DFT results

r²SCAN+D3(BJ)-ATM gives a Cu substitutional on Mg (site 2 of 3) in Mg5Zn3O8 in R-3m (20% Cu doping) a theoretical widest DOS gap near the Fermi level E_F of 1.345 eV and a theoretical HOMO-LUMO energy gap ΔE_HL of 1.345 eV.
In experiments on undoped Ga2S3 (Cc), the band gap is 3.2 eV. DD-RSH-CAM gives C substituting for S (site 1 of 3) in monoclinic Ga2S3 in Cc (1 in 24) (remark: doubtful: a hybrid seldom loses a moment, so this one has probably kept a false state from its start) a theoretical widest DOS gap near the Fermi level E_F of 1.923 eV, a theoretical HOMO-LUMO energy gap ΔE_HL of 0.613 eV, a total magnetic moment per cell of 0.000 μB and a maximum local spin moment of 0.532 μB.
HSE06 gives a Sc substitutional on Al (site 1 of 7) in GaAl7N7As in Pm (1 of 14 replaced) a theoretical widest DOS gap near the Fermi level E_F of 0.673 eV and a theoretical HOMO-LUMO energy gap ΔE_HL of 0.673 eV.
PBEsol gives LiTlZnSe2 in C2/m a theoretical widest DOS gap near the Fermi level E_F of 1.291 eV and a theoretical HOMO-LUMO energy gap ΔE_HL of 1.291 eV.
In experiments on BiO2 (C2/c), the optical gap is 2.0 eV (at an unstated temperature). LDA predicts that BiO2 in Pnna has a theoretical widest DOS gap near the Fermi level E_F of 1.007 eV and a theoretical HOMO-LUMO energy gap ΔE_HL of 1.007 eV.
As measured, undoped PbS (NaCl type, Fm-3m) has a band gap of 0.42 eV (300 K, direct). r²SCAN-L gives an As substitutional on Pb in galena (PbS) in Fm-3m (1 of 16 replaced) a theoretical widest DOS gap near the Fermi level E_F of 0.823 eV and a theoretical HOMO-LUMO energy gap ΔE_HL of 0.000 eV.
WC gives a Cs substitutional on K in RbKMg2H6 in P4/mmm (1 of 4 replaced) a theoretical widest DOS gap near the Fermi level E_F of 2.151 eV and a theoretical HOMO-LUMO energy gap ΔE_HL of 2.151 eV.
HSE06 gives RbInAs in C2/m a theoretical widest DOS gap near the Fermi level E_F of 0.859 eV and a theoretical HOMO-LUMO energy gap ΔE_HL of 0.859 eV.
HSE06 predicts that Ga2B5P6Sb in R3m has a theoretical widest DOS gap near the Fermi level E_F of 0.647 eV and a theoretical HOMO-LUMO energy gap ΔE_HL of 0.647 eV.
rev-vdW-DF2 predicts that a Bi substitutional on Sb in K2TlSbCl6 in R3 (1 of 4 replaced) has a theoretical widest DOS gap near the Fermi level E_F of 2.722 eV and a theoretical HOMO-LUMO energy gap ΔE_HL of 2.722 eV.
r²SCAN+rVV10 gives a Hg substitutional on Na (site 2 of 2) in Na2YInI6 in R3 (1 of 6 replaced) a theoretical widest DOS gap near the Fermi level E_F of 1.876 eV and a theoretical HOMO-LUMO energy gap ΔE_HL of 0.300 eV.
GW (G₀W₀@HSE06) gives Sn2HfSiO6 in R3 a theoretical widest DOS gap near the Fermi level E_F of 3.872 eV and a theoretical HOMO-LUMO energy gap ΔE_HL of 3.872 eV.
evGW0@r²SCAN predicts that Cu substituting for Ta in LaTaO4 in Cmc21 (1 in 4) has a theoretical widest DOS gap near the Fermi level E_F of 3.061 eV and a theoretical HOMO-LUMO energy gap ΔE_HL of 1.491 eV.
r2SCAN predicts that a Cl substitutional on O (site 1 of 4) in KLa2TaO6 in C2/m (1 of 24 replaced) has a theoretical widest DOS gap near the Fermi level E_F of 3.316 eV and a theoretical HOMO-LUMO energy gap ΔE_HL of 0.733 eV.
HSE06 gives RbK4CuO2Se in P4/mmm a theoretical widest DOS gap near the Fermi level E_F of 2.643 eV and a theoretical HOMO-LUMO energy gap ΔE_HL of 2.643 eV.
HSE06 gives a Nb substitutional on Si in pyrite-type SiN2 (1 of 16 replaced) (remark: doubtful) a theoretical widest DOS gap near the Fermi level E_F of 1.925 eV.
r2SCAN predicts that a neutral vacancy on the S sublattice (site 3 of 5) in Pb10S9Se in C2/m (supercell size: 40 atoms) has a theoretical widest DOS gap near the Fermi level E_F of 0.389 eV and a theoretical HOMO-LUMO energy gap ΔE_HL of 0.389 eV.
HSE06+D3(BJ) gives a neutral vacancy on the Se sublattice (site 3 of 3) in PdSe6Br2 in P-1 (supercell size: 27 atoms) a theoretical widest DOS gap near the Fermi level E_F of 1.455 eV and a theoretical HOMO-LUMO energy gap ΔE_HL of 1.455 eV.
r²SCAN0 predicts that a neutral vacancy on the O sublattice (2-fold site) in Sr3Ta2O8 in R-3m (supercell size: 52 atoms) (remark: doubtful) has a theoretical widest DOS gap near the Fermi level E_F of 3.962 eV.
HSE03 gives a Ti substitutional on In in a sheet of InCl3 (1 of 8 replaced) (remark: doubtful) a theoretical widest DOS gap near the Fermi level E_F of 2.475 eV.
HSEsol gives LaGaSe2 in Pm a theoretical widest DOS gap near the Fermi level E_F of 0.750 eV and a theoretical HOMO-LUMO energy gap ΔE_HL of 0.750 eV.
HLE16 gives SrLa2RuO6 in R-3 (remark: doubtful) a theoretical widest DOS gap near the Fermi level E_F of 0.629 eV.
When Li2O (Fm-3m) is measured, the band gap is 8.0 eV (single crystal). HSE06 gives Li2O in Fm-3m a theoretical widest DOS gap near the Fermi level E_F of 6.654 eV and a theoretical HOMO-LUMO energy gap ΔE_HL of 6.654 eV.
Experimentally, undoped CdAs2 (I4122) has a band gap of 1.0 eV (approximate value, crystalline). DD-RSH-CAM gives a Sr substitutional on Cd in CdAs2 in I4122 (1 of 16 replaced) a theoretical widest DOS gap near the Fermi level E_F of 0.998 eV and a theoretical HOMO-LUMO energy gap ΔE_HL of 0.998 eV.